tetragonal GeSi₇ [P-4m2, #115], -3% biaxial strain in (001), no Poisson relaxation by PBE0 → calculated E_g 1.54 eV
hexagonal TiSSe [P6₃mc, #186] by DFT (PBEsol) (remark: doubtful: it includes the strain energy of another functional's geometry) → formation energy from the elements -1.19 eV atom⁻¹
anatase-type ZrO₂ [I4₁/amd, #141], uniaxially strained by -2.25% along [001], zero transverse strain by MACE-MPA-0 (machine-learned potential) → elastic strain energy 4.643 meV/atom, longitudinal stress in uniaxial tension (+) or compression (−) -4.479 GPa
In3Cu5O4 [Pm] by DFT (PBE) (remark: doubtful: the gap is so narrow that the bands may be crossed or inverted) → calculated E_g 0.12 eV
rhombohedral GeSe [R3m], +2% biaxial strain in the (0001) plane, other dimensions held by DFT (PBE) → calculated E_g 0.58 eV [experimental value: unstrained GeSe (Pnma): band gap 1.2 eV (optical)]
cubic perovskite PbSnO₃ [Pm-3m, #221], under 5 GPa pressure by DFT (PBEsol) → isotropic shear modulus μ (Hill approximation) 94.11 GPa, Young's modulus E in the Hill approximation 241.8 GPa, C11 336.6 GPa, C12 112.2 GPa, C44 83.67 GPa
tetragonal SnSi₉ [I-4m2, #119], uniaxially strained by +1% along [001], zero transverse strain by PBE0 → calculated E_g (direct) 1.548 eV
tetragonal CuZn₂InSe₄ [I-42m, #121], under 0.5 GPa pressure by DFT (PBE) → lattice constant a 5.785 Å, lattice parameter c 11.60 Å, mass density 5.349 g cm⁻³, average nearest-neighbour interatomic distance 2.468 Å
monoclinic WMoGeSi₃ [Pm, #6], (001)-plane biaxial strain: +1% by optB88-vdW → electronic density of states near the Fermi level (within about 0.4 eV) 0.152 states/eV per atom
orthorhombic In₂AlAs₂Sb [Imm2, #44], uniaxial strain ∥ [001]: -1.2% by DFT-LDA → elastic strain energy 0.703 meV/atom, longitudinal stress in uniaxial tension (+) or compression (−) -0.604 GPa
monoclinic NbWS₄ [Cm, #8] by GFN1-xTB (tight binding) → average volume per atom 16.3 Å³/atom
tetragonal HfSnO₄ [P4/mmm, #123] by DFT (r2SCAN) → static k value 26.5
WS₂, two-dimensional structure, in-plane uniaxial ε = +2%, ⊥ shortest lattice translation by DFT (PBE) (remark: without LO-TO splitting) → top zone-centre optical mode 424 1/cm
tetragonal CdHg₄Te₅ [I-4m2, #119], (100)-plane biaxial strain: -1.5% by DFT (PBE) → elastic strain energy 3.152 meV/atom, ⟨σ_∥⟩ (tension positive) -0.898 GPa
GaTe, two-dimensional structure by DFT (r2SCAN) → average nearest-neighbour interatomic distance 2.554 Å, thickness t measured between outermost atomic centres 4.952 Å, lattice constant a 4.085 Å, avg. NN distance at the Te site (3 neighbors) 2.673 Å
tetragonal InGa₂P₂As [I-4m2, #119] by PET-OMat-S (machine-learned potential) (remark: without LO-TO splitting) → top zone-centre optical mode 335 1/cm